First-principles data

Crystal & Symmetry & System & Theory & Remark & Result & observed \\
\hline
SnSSe & Cm & - & PBE+D3(BJ) & doubtful: the k-points may have missed a band edge, or a crossing of bands & calculated direct band gap 0.905 eV & - \\
litharge (PbO) & - & - & LDA & - & volume per atom 18.8 A^3/atom & volume = 19.64 Å³/atom (2 K, diffraction) \\
In$_3$As$_2$Sb & P1 & neutral missing indium atom (V$_\text{In}$) (site 5 of 6), relative to the pure elements, supercell of 24 atoms & r2SCAN & - & E$_{form}$ 3.64 eV & - \\
NbSiC2 & P63mc & - & LDA & without LO-TO splitting & highest optical phonon frequency at Γ 723 cm^-1 & - \\
WO$_3$ & P-42$_1$m & neutral missing tungsten atom (V$_\text{W}$), tungsten-rich, 32 atoms/cell & r2SCAN & doubtful: it includes the strain energy of another functional's geometry & E$_{form}$ 13.40 eV & - \\
Mg$_3$Zn$_5$Se$_6$Te$_2$ & P1 & - & PBE & doubtful: it includes the strain energy of another functional's geometry & ΔE$_{mix}$ vs. Cm Zn$_4$Se$_3$Te and Cm Mg$_4$Se$_3$Te 10.09 meV per atom & - \\
Ru$_5$Ni (100) surface & Pmn2$_1$ & t$_{film}$ = 5.4 Å & r2SCAN+rVV10 & doubtful: it includes the strain energy of another functional's geometry & surface formation energy 3.61 J m-2 & - \\
BiSbTe$_3$ & R3m & atomically thin sheet, layer count 1 & r2SCAN+D3(BJ) & - & hole eff. mass (directional harmonic avg.) 0.391 m0 & - \\
Ta$_2$ReMoS$_8$ & Cm & - & PBE+D3(BJ) & doubtful & electronic density of states near the Fermi level (within about 0.4 eV) 0.239 states/eV per atom & - \\
Pd$_3$Li$_3$Al$_2$ & Pmm2 & cobalt substituting for palladium (Co$_\text{Pd}$) (site 1 of 2), 1-in-12 replacement & SevenNet-0 (machine-learned potential) & - & substitutional energy 1.35 eV & - \\
NbSiAs & P4/nmm & (100) surface, 5.3 Å film & PBE+SOC & - & calculated bandgap 0.00 eV & bulk NbSiAs (P4/nmm): band gap = 0 eV (a metal, no gap) \\
PdTeSe & P3m1 & neutral tellurium on the palladium site (Te$_\text{Pd}$), supercell of 27 atoms & PBEsol & - & electronic density of states near the Fermi level (within about 0.4 eV) 0.422 states/eV per atom & - \\
greenockite (CdS) & - & (10-10) surface plane, t$_{film}$ = 14.6 Å & PBE+D3(BJ) & - & electron affinity (EA) 4.60 eV & CdS (P63mc): electron affinity = 4.5 eV (approximate value) \\
Bi$_2$Sb$_2$SeTe$_5$ & Pm & atomically thin sheet, layer count 1 & r2SCAN+D3(BJ) & doubtful & valence band maximum below the vacuum level 5.33 eV & - \\
Pd (001) surface & Fd-3m & t$_{film}$ = 4.8 Å & PBEsol & - & surface formation energy 1.77 J m-2 & Pd (fcc, Fm-3m): mean surface energy = 2.1 J/m² \\
ordered WS$_{1.5}$Te$_{0.5}$ & P3m1 & neutral tellurium interstitial (Te$_\text{i}$), relative to the pure elements, supercell of 24 atoms & PBE & doubtful: it includes the strain energy of another functional's geometry & E$_{form}$ 6.22 eV & - \\
LaRhGe$_3$ (100) surface & I4mm & t$_{film}$ = 4.4 Å & PBEsol & - & work function φ 4.26 eV & - \\
ordered Zr$_{0.25}$Ti$_{0.75}$Si & Pm & - & r2SCAN & doubtful: the average over energy may be far from the value at the Fermi level itself, and can even change the other way & electronic density of states near the Fermi level (within about 0.4 eV) 0.366 states/eV per atom & - \\
Sb$_3$GaSe$_4$Te$_2$ & Cm & atomically thin sheet, layer count 1 & PBE+D3(BJ) & doubtful & electron affinity (EA) 4.27 eV & - \\
Mg2Hg2S3Se & R3m & (11-20) surface, 6.3 Å film & r2SCAN & - & electron affinity (EA) 3.99 eV & - \\
CuAl$_4$ & Immm & - & RPBE+D3 & - & electronic density of states near the Fermi level (within about 0.2 eV) 0.401 states/eV per atom & - \\
ordered InP$_{0.4}$As$_{0.6}$ & R3m & - & PBEsol & - & volume per atom 27.0 A^3/atom & - \\
3R-WS2 & R3m & - & HSE06 & - & calculated maximum bandgap in the neighbourhood of the Fermi energy 1.450 eV; calculated highest occupied to lowest unoccupied eigenvalue gap 1.450 eV & optical gap = 2.07 eV (3R) \\
Sr$_4$As$_2$O (100) surface & I4/mmm & t$_{film}$ = 12.2 Å & MACE-MPA-0 (machine-learned potential) & - & surface formation energy 0.60 J m-2 & - \\